Computed values

monoclinic InCrLi2O4 (C2/m) | r²SCAN0 | magnetic moment: 0.00 μB per atom
rhombohedral Co3Pt2 (R-3m) | r2SCAN | magnetic moment: 1.27 μB per atom
GaNiFe2 inverse Heusler alloy | HSE06 | magnetic moment: 1.49 μB per atom; vs measured: saturation moment per atom 1.222 μB (inverse Heusler, Hg2CuTi type, SQUID magnetometry)
tetragonal VRb2F4 (I4/mmm), biaxial ε∥ = +1%, (001) plane | r2SCAN | magnetic moment: 0.00 μB per atom
Eu2PdPtGe6 (Amm2) | HSEsol | magnetic moment: 1.39 μB per atom
Cr3Si (Fm-3m) | r2SCAN (remark: doubtful) | magnetic moment: 0.50 μB per atom
tetragonal Fe4W (I4/mmm) | SCAN | magnetic moment: 1.78 μB per atom
tetragonal MoK2Cl4Br2 (I4/mmm) | HSE06 | magnetic moment: 0.22 μB per atom